Simulation summary

[revPBE+D3(BJ)] Tl₃Al₃Se₅Te (Cm): electron band mass = 0.14 m₀
[vdW-DF2] Ru₃RhCo₂Al₆ (Cmmm): volume = 13.8 Å^3/atom
[PBEsol] Fe3PtPdNi (Pm): volume = 12.5 Å^3/atom
[LDA] hcp Ag (101̄0) surface (P6₃/mmc), thickness t = 14.9 Å (remark: doubtful): average DOS within approximately ±0.2 eV of the Fermi level = 0.264 states/eV per atom
[PBE] InGaAl₂P₄ (P4̄2m), point defect Pb_In, 1 of 4 replaced: total spin magnetic moment of the cell = 0.926 μB, maximum local spin moment = 0.104 μB
[r2SCAN] RbHg2 (Imma), (100) surface, 5.3 Å film: average DOS within approximately ±0.2 eV of the Fermi level = 0.556 states/eV per atom
[B3LYP] Sn₅SiGe₆ (P31m), point defect v_Ge⁰ (site 1 of 3), 36 atoms/cell (remark: doubtful): total spin magnetic moment of the cell = 0.000 μB
[r2SCAN] Li₃As (111) surface (Pm3̄m), thickness t = 6.8 Å: ionization energy = 3.83 eV
[PBEsol] Ti₂ZrN₃ (I4/mmm), point defect Na_Ti, 1 of 10 replaced: substitution energy E_sub = 2.75 eV
[PBE0@PBE] rhombohedral GeSe, point defect v_Se⁰, 32 atoms/cell: theoretical largest energy gap near the Fermi level = 1.093 eV, theoretical E_LUMO − E_HOMO = 1.093 eV [measured: undoped GeSe (Pnma): band gap = 1.08 eV (powder, optical reflectance)]
[PET-OMat-S (machine-learned potential)] NaH (Fm-3m): volume = 14.1 Å^3/atom [measured: volume = 14.53 Å³/atom (diffraction)]
[PBEsol] D024 TiNi₃: volume = 11.2 Å^3/atom [measured: volume = 11.67 Å³/atom (diffraction)]
[PBE+D3(BJ)] In₄TeSe₂S (Pm): density = 5.360 g/cm3, mean nearest-neighbor separation = 2.646 Å, unit-cell edge length a = 7.039 Å, b-axis lattice constant = 4.070 Å, lattice constant c = 8.690 Å, ∠(a, c) of the conventional cell = 104.9 degrees
[PBE] ZrS2 (P21/c), (001) surface, 9.3 Å film: ionization energy = 5.24 eV [measured: ZrS2 (P-3m1): ionisation energy = 6.9 eV (single crystal, (001) face, photoemission threshold)]
[PBE] LiAg₃Br₄ (C2/m): theoretical E_gap = 1.23 eV
[r2SCAN] HgIn₂Te₄ (I4̄2m): volume = 36.0 Å^3/atom [measured: HgIn2Te4 (I-4): volume = 33.81 Å³/atom (diffraction)]
[LDA] chalcopyrite CuGaSe2 (I-42d), (110) surface, 7.9 Å film: theoretical minimum vertical band gap = 1.061 eV [measured: bulk CuGaSe2 (chalcopyrite, I-42d): band gap = 1.67 eV (direct)]
[PBEsol] Zn₃Al₂Si₃N₈ (Pm): unit-cell edge length a = 5.438 Å, b-axis lattice constant = 3.046 Å, lattice constant c = 10.01 Å, density = 4.476 g/cm3, mean nearest-neighbor separation = 1.806 Å, ∠(a, c) of the conventional cell = 92.38 degrees
[PBEsol] In₄Sb₃As (P4̄3m): volume = 33.0 Å^3/atom
[PBE] WSeS, As substituting for Se in a sheet, 25% As (remark: doubtful): E_vac − E_F = 5.34 eV
[r2SCAN] NaBiTi₂O₆ (R3): unit-cell edge length a = 5.462 Å, lattice constant c = 13.64 Å
[PBE] LaB₆ (111) surface (Pm3̄m), thickness t = 4.8 Å (remark: doubtful: it includes the strain energy of another functional's geometry): E_surf = 1.64 J m⁻²
[PET-OMat-S+D3(BJ) (machine-learned potential)] MoSeTe (Pnma): incompressibility = 54 GPa
[PBE] BeZnO₂ (112̄0) surface (P3m1), thickness t = 5.9 Å: ionization energy = 6.14 eV